Simulation summary

HSE06+D3 gives C₁₄H₈Fe₂N₆O₄S₄ (P-1, triclinic) (pressure: 6 GPa) an atomic volume of 10.3 Å³/atom. In experiments on C14H8Fe2N6O4S4 (P-1) at ambient pressure, the volume is 12.81 Å³/atom (273 K, diffraction).

Stillinger-Weber (force field) predicts that Cd2Hg2SeTe3 (Ima2) has an atomic volume of 32.3 Å³/atom.

r2SCAN+rVV10 predicts that Pb₂HgO₂Cl₂ (C2/m, monoclinic) ((010) biaxial strain, ε = -1.2%) has an atomic volume of 21.4 Å³/atom.

PET-OMat-S (machine-learned potential) gives GdY2Ag3In3 (Amm2) an atomic volume of 23.8 Å³/atom.

PET-OMat-S (machine-learned potential) predicts that Cs2SiF6 (Fm-3m) (+2% biaxial strain in the (111) plane) has an atomic volume of 21.0 Å³/atom. In experiments on unstrained Cs2SiF6 (Fm-3m), the volume is 19.52 Å³/atom (diffraction).

r²SCAN predicts that intermetallic MoPd₄ (I4/m, tetragonal) ((001) biaxial strain, ε = +2%) has an atomic volume of 15.1 Å³/atom.

PET-OMat-S (machine-learned potential) predicts that intermetallic AlGaSnBi₂ (P4₂/mmc, tetragonal) has an atomic volume of 26.7 Å³/atom.

PBEsol gives ordered TiMo₀.₅W₀.₅Ag₃Al₃ (Fmmm, orthorhombic) (uniaxial [010] strain of +2.4%) an atomic volume of 16.0 Å³/atom.

HSE06 predicts that intermetallic BaRh₃Zn₂ (P6/mmm, hexagonal) ((0001) biaxial strain, ε = -2.4%) has an atomic volume of 17.6 Å³/atom.

SevenNet-0 (machine-learned potential) gives intermetallic AuRh₇ (Fm-3m, cubic) (uniaxial [110] strain of +2.4%) an atomic volume of 14.7 Å³/atom.

BEEF-vdW predicts that intermetallic FeRu₃ (I4/mmm, tetragonal) has an atomic volume of 13.4 Å³/atom.

MACE-MPA-0 (machine-learned potential) gives TiCrAs (titanium chromium arsenide) (P-62m, hexagonal) an atomic volume of 14.1 Å³/atom.

rVV10 predicts that MnIrO₄ (manganese iridium oxide) (P2/m, monoclinic) ((100) biaxial strain, ε = -2%) has an atomic volume of 11.3 Å³/atom.

PBEsol gives intermetallic Mg₃NbAu₄ (P4/mmm, tetragonal) an atomic volume of 17.1 Å³/atom.

SCAN+rVV10 predicts that GeSiO₃ (P2/c, monoclinic) (remark: doubtful: the cell isn't fully relaxed) has an atomic volume of 13.8 Å³/atom.

r²SCAN gives Cu₂HgSnS₄ (copper mercury tin sulfide) (I-42m, tetragonal) (pressure: 6 GPa) an atomic volume of 19.9 Å³/atom.

OFR2 gives intermetallic NiCu₃ (Pmm2, orthorhombic) an atomic volume of 11.1 Å³/atom.

PBEsol gives SrCa3Zn2N2As2 (Pm) an atomic volume of 20.0 Å³/atom.

r2SCAN+D3(BJ) gives CIF3 (Cmc21) (-0.75% biaxial strain in the (010) plane) an atomic volume of 19.2 Å³/atom.

PET-OMat-S (machine-learned potential) gives intermetallic V₂MnRu₃ (P4/mmm, tetragonal) (remark: not the ground state) an atomic volume of 13.7 Å³/atom.

SevenNet-l3i5 (machine-learned potential) gives YTiH₆ (yttrium titanium hydride) (Fm-3m, cubic) an atomic volume of 15.7 Å³/atom.

r²SCAN predicts that CsCl-type TiPd has an atomic volume of 15.7 Å³/atom. When it is measured, the volume is 16.08 Å³/atom (diffraction).

r²SCAN gives ordered InTe₀.₅Se₀.₅ (Fmmm, orthorhombic) ((010) biaxial strain, ε = -0.75%) an atomic volume of 30.8 Å³/atom.

HSE06 predicts that intermetallic Ni₃In (P6₃/mmc, hexagonal) (uniaxial [0001] strain of -1.6%) (remark: doubtful) has an atomic volume of 13.1 Å³/atom.